Simulation summary

At the rev-vdW-DF2 level, PtS₂F₂ (space group C2/m, monoclinic) shows an average volume per atom of 19.1 Å³ per atom.

At the r2SCAN level, Zr₂IrAu intermetallic (space group Pmc2₁, orthorhombic) shows a ρ_calc of 12.21 g/cm^3, a mean nearest-neighbour distance of 2.739 Å, a cell parameter a of 4.403 Å, a length of lattice vector b of 5.570 Å, a lattice parameter c of 6.339 Å and a mean distance between the iridium site and the 11 closest atoms of 2.937 Å.

According to MN12-SX, W₂MoS₂Se₄ (space group P3m1, trigonal) has a calculated lowest direct bandgap of 1.283 eV.

At the SCAN level, YNiAlGa (space group Cmc21) (remark: doubtful: it includes the strain energy of another functional's geometry) shows a formation enthalpy of -0.76 eV per atom.

At the LDA level, Ti5Pt (space group Cmmm) shows a D(E) averaged from about 0.2 eV below to about 0.2 eV above EF of 1.311 states/eV per atom.

According to r2SCAN, Cu₃AgGe₂S₄Se₂ (space group P1, triclinic) has an average volume per atom of 20.3 Å³ per atom.

At the TASK level, the hafnium iridium silicide HfIrSi (space group P-62m, hexagonal) shows a D(E) averaged from about 0.2 eV below to about 0.2 eV above EF of 0.364 states/eV per atom.

At the PET-OMat-S (machine-learned potential) level, the nickel chromium tantalum oxide Ni₂CrTaO₆ (space group R3, rhombohedral) shows a bulk modulus B0 of 187 GPa.

At the r2SCAN level, MnCo₅Tl₆ intermetallic (space group Cmmm, orthorhombic) (+1% isotropic strain within the (001) plane) shows a D(E) averaged from about 0.4 eV below to about 0.4 eV above EF of 0.606 states/eV per atom, a near-EF spin polarization of -45.03 % and a largest local magnetic moment (spin contribution) of 4.128 μB.

At the revTPSS level, the lead titanium tin oxide Pb₃Ti₂SnO₉ (space group Cm, monoclinic) (-1.5% [001] uniaxial strain) shows a me* of 1.32 m0.

According to HSE06, Ag₂GeS₃ (space group Cmc2₁, orthorhombic) (-2.4% [010] uniaxial strain) has an average volume per atom of 22.5 Å³ per atom. Measurements on unstrained Ag2GeS3 (Cmc21) find a volume of 22.06 Å³/atom (diffraction).

According to PBEsol, the rubidium gold carbide RbAuC₂ (space group P4₂/mmc, tetragonal) has a me* of 0.31 m0.

According to PET-OMat-S (machine-learned potential), Ce2Se2BrCl (space group P-4m2) (-1% uniaxial strain along [001]) has an energy difference ΔE with respect to the unstrained lattice of 0.748 meV per atom and a uniaxial stress (tension positive) of -0.914 GPa.

At the M11-L level, ScAl3P4S12Se4 (space group P1) shows a me* of 1.03 m0.

According to LDA, Sn₄ZrSTe₉ (space group Cm, monoclinic) has a D(E) averaged from about 0.4 eV below to about 0.4 eV above EF of 0.513 states/eV per atom.

According to LDA, UIr₃ intermetallic (space group Pm-3m, cubic) has a bulk modulus B0 of 314 GPa.